Calculated properties

Within r²SCAN, the (001) surface of Ni2Al5 (space group C2/c) (13.2 Å film) (remark: doubtful: it includes the strain energy of another functional's geometry) is found to have a surface energy of 1.74 J/m². sudovikovite (PtSe2) was studied in rev-vdW-DF2, where its density of states within about 0.4 eV of the Fermi level equals 0.305 states/eV per atom. In experiments on Ba2CaPd3O6 (Fmmm), a = 8.717, b = 11.47, c = 14.933 Å (diffraction, on the paper's own axes). Within HSE, Ba2CaPd3O6 (space group Fmmm, No. 69) is found to have a lattice constant a of 8.765 Å, a lattice constant b of 11.49 Å and a lattice constant c of 15.02 Å. BaAu3Si (space group I4mm) was studied in TM, where its density of states within about 0.2 eV of the Fermi level equals 0.420 states/eV per atom. Within r2SCAN-L, a neutral vacant Se site (Va_Se) in ordered PtSSe0.5Te0.5 (space group P2/m, No. 10) (24 atoms per supercell, pure elements as reference) (remark: doubtful: it includes the strain energy of another functional's geometry) is found to have a defect formation energy of 1.66 eV. Within HSE, a neutral vacant Ge site (Va_Ge) in a sheet of GeTe (32-site supercell, μ_Te at the Te-rich limit) (remark: doubtful: it includes the strain energy of another functional's geometry) is found to have a defect formation energy of 1.77 eV. The (101) face of MoPt (space group P4/mmm, No. 123) (4.5 Å thick layer) was studied in HSE, where its computed band gap equals 0.00 eV. Within GGA-PBEsol, Ta3Co6AsP5 (space group P31c, No. 159) (two solute atoms far from each other) is found to have a density of states within about 0.4 eV of the Fermi level of 0.592 states/eV per atom and an interaction energy of the pair (negative for attraction) of -0.034 eV. Within r²SCAN, the (110) surface of Sr5N2Se2 (space group C2/m) (9.2 Å film) is found to have a surface energy of 0.59 J/m². Within HSE, Cr substituting for Zr in Zr3O (space group P6322) (1 in 18) (remark: doubtful: the cell isn't fully relaxed) is found to have a substitution energy of 1.53 eV. Within DFT-LDA, In2B5N7 (space group Cm, No. 8) (remark: doubtful: it includes the strain energy of another functional's geometry) is found to have an energy of formation of -0.76 eV per atom. Within GGA-PBEsol, a neutral Ge-on-S antisite (5-fold site) in Ge6S3SeTe2 (space group P1) (24-atom cell) is found to have a computed gap between filled and empty levels of 0.000 eV. Within HSE, the (110) face of CsZnInP2 (space group C2/m, No. 12) (11.9 Å thick layer) is found to have a mean distance to the nearest neighbour of 2.655 Å, a distance between the film's outermost nuclei of 11.69 Å and a shortest distance between two atoms of 2.274 Å. Within r²SCAN, the (010) surface of La2GaAl5 (space group Amm2) (6.6 Å film) is found to have a work function of 3.37 eV. Cd substituting for Ag (Cd_Ag) in KAgSe (space group P4/nmm, No. 129) (1 out of 8) was studied in DFT-LDA, where its computed widest gap near the Fermi level equals 0.237 eV and its computed gap between filled and empty levels equals 0.000 eV. Within GGA-PBEsol, Cd substituting for In (Cd_In) in Mg6RhIn2 (space group P31m, No. 157) (1 out of 12) is found to have a substitution energy of 0.13 eV. Within r²SCAN, a slab cut parallel to the (001) plane of Pd2Au4In3 (slab thickness of about 8 Å, surface indexed in the ordered cell) is found to have a computed band gap of 0.00 eV. Hf substituting for Ta in TaIrCoAl (space group P4mm) (1 in 8) was studied in HSE, where its density of states within about 0.4 eV of the Fermi level equals 0.411 states/eV per atom. WMoNbC3 (space group Pm, No. 6) was studied in r²SCAN, where its computed band gap equals 0.00 eV. Mg2Cd4S3Se3 (space group P3m1) was studied in r²SCAN, where its lattice constant a equals 4.208 Å and its lattice constant c equals 20.51 Å. Sb substituting for Ti (Sb_Ti) in D022 TiAl3 (space group I4/mmm, No. 139) (Sb doping level: 11.1%) was studied in r²SCAN, where its lattice constant a equals 3.880 Å, its lattice constant c equals 8.508 Å, its mean distance from the doped site to its 12 nearest neighbours equals 2.938 Å and its change in volume per atom equals 2.300 %. Within rVV10, Al substituting for Si (Al_Si) in CuSiO3 (space group Pmma, No. 51) (Al doping level: 12.5%) (remark: not the ground state) is found to have a computed gap between filled and empty levels of 0.000 eV. The (001) face of Mg2SiO4 (space group Fddd, No. 70) (13.5 Å thick layer) was studied in HSE, where its mean distance to the nearest neighbour equals 1.735 Å, its distance between the film's outermost nuclei equals 12.26 Å and its shortest distance between two atoms equals 1.623 Å. Within r²SCAN, Ti3Sn5O16 (space group C2, No. 5) is found to have an energy of mixing from TiO2 and SnO2 in the Pbcn structure of 15.59 meV/atom. Within vdW-DF-cx, neutral S on the Se site (S_Se) in ordered YSe0.75S0.25 (space group Pm-3m, No. 221) (cell size N_atoms = 32) is found to have a density of states within about 0.4 eV of the Fermi level of 0.492 states/eV per atom. The (11-20) face of CdZn2S2Se (space group R3m, No. 160) (5.9 Å thick layer) was studied in GGA-PBEsol, where its electron affinity equals 3.80 eV. Within GGA-PBEsol, the (11-20) face of InAl2NAs2 (space group P3m1, No. 156) (3.9 Å thick layer) is found to have an electron affinity of 3.69 eV. A neutral vacant Ge site (Va_Ge) in MgLaPtGe2 (space group I-4m2, No. 119) (cell size N_atoms = 25) was studied in AM05, where its density of states within about 0.4 eV of the Fermi level equals 0.399 states/eV per atom. Within r2SCAN+SOC, CaIrGaSn (space group Cmc21) is found to have a density of states within about 0.2 eV of the Fermi level of 0.439 states/eV per atom. The (111) face of MgGa3 (space group Pm-3m, No. 221) (4.8 Å thick layer) was studied in r²SCAN, where its work function equals 3.95 eV. Within r2SCAN+rVV10, a freestanding sheet of SnGe2Te3 (space group P3m1, No. 156) (1-layer) is found to have a cleavage energy of 0.80 J/m². YSc2N3 (space group Cmcm, No. 63) was studied in r²SCAN, where its volume equals 14.6 Å³ per atom.